According to r²SCAN, Fe3Ni13 in P4/mmm has a largest atomic moment of 3.18 μB, a magnetisation of 1.25 T, a size of the spin polarisation at Fermi level of 63 % and a lead of parallel spins over the best other order of 17 meV per magnetic atom.
According to HSE, Y2MoO5 (yttrium molybdenum oxide) in Pnma has a largest atomic moment of 1.13 μB, a magnetisation of 0.00 T and a lead of parallel spins over the best other order of -9 meV per magnetic atom.
According to r²SCAN, intermetallic Ta3Fe8Ga in P3m1 has a largest atomic moment of 2.46 μB, a magnetisation of 1.16 T, a size of the spin polarisation at Fermi level of 10 % and a lead of parallel spins over the best other order of 10 meV per magnetic atom.
At the r²SCAN level, Hf2Fe3Si (hafnium iron silicide) in P6_3/mmc shows a largest atomic moment of 2.09 μB, a magnetisation of 0.61 T, a size of the spin polarisation at Fermi level of 15 % and a lead of parallel spins over the best other order of 10 meV per magnetic atom.
At the r²SCAN level, Gd3CdO (gadolinium cadmium oxide) in Pm-3m shows a largest atomic moment of 7.06 μB, a magnetisation of 0.00 T, a size of the spin polarisation at Fermi level of 0.00 % and a lead of parallel spins over the best other order of -13 meV per magnetic atom.
At the r²SCAN+U level, CdNi7Ge12O32 in Cm (remark: the magnetic order is undecided) shows a largest atomic moment of 1.70 μB, a magnetisation of 0.04 T and a lead of parallel spins over the best other order of -2 meV per magnetic atom.
According to r²SCAN+rVV10, Th3MgBi5 in P63/mcm has a largest atomic moment of 0.06 μB, a magnetisation of 0.01 T and a size of the spin polarisation at Fermi level of 54 %.
When Sc0.5Nb0.5Fe2 (alloy, P63/mmc) is measured, the saturation moment per atom is 0.1433 μB (4 K, magnetometry). At the r²SCAN level, ScNbFe4 in F-43m shows a largest atomic moment of 2.48 μB, a magnetisation of 0.99 T and a size of the spin polarisation at Fermi level of 18 %.
According to r²SCAN, intermetallic Pd8CuAu2 in C2/m (remark: the magnetic order is undecided) has a largest atomic moment of 0.27 μB, a magnetisation of 0.13 T, a size of the spin polarisation at Fermi level of 39 % and a lead of parallel spins over the best other order of 3 meV per magnetic atom.
At the r²SCAN level, Mg3AuAl4(HPO4)4(PO4)4·8H2O in P1 (remark: the magnetic order is undecided) shows a largest atomic moment of 0.56 μB, a magnetisation of 0.02 T and a lead of parallel spins over the best other order of 0.0 meV per magnetic atom.
At the r²SCAN+rVV10 level, ScFeSi (scandium iron silicide) in Pnma shows a largest atomic moment of 2.48 μB, a magnetisation of 0.00 T, a size of the spin polarisation at Fermi level of 0.00 % and a lead of parallel spins over the best other order of -31 meV per magnetic atom.
At the r²SCAN level, Ho6CoTe2 (holmium cobalt telluride) in Amm2 (remark: 4f moments left out) shows a largest atomic moment of 1.01 μB, a magnetisation of 0.00 T, a size of the spin polarisation at Fermi level of 0.00 % and a lead of parallel spins over the best other order of -5 meV per magnetic atom.
According to r²SCAN, Ti2VO5 (titanium vanadium oxide) in Cmcm has a largest atomic moment of 1.73 μB, a magnetisation of 0.00 T, a size of the spin polarisation at Fermi level of 0.00 % and a lead of parallel spins over the best other order of -5 meV per magnetic atom.
According to HSE, Ca3Cu12MgSn16O48 in Fmm2 (remark: the magnetic order is undecided) has a largest atomic moment of 0.74 μB, a magnetisation of 0.16 T and a lead of parallel spins over the best other order of 0.0 meV per magnetic atom.
At the r²SCAN level, U2Re in C2/m shows a largest atomic moment of 0.87 μB, a magnetisation of 0.00 T and a size of the spin polarisation at Fermi level of 0.00 %.
According to HSEsol, Cu16OsMo7O32 in P1 (remark: the magnetic order is undecided) has a largest atomic moment of 0.67 μB and a magnetisation of 0.03 T.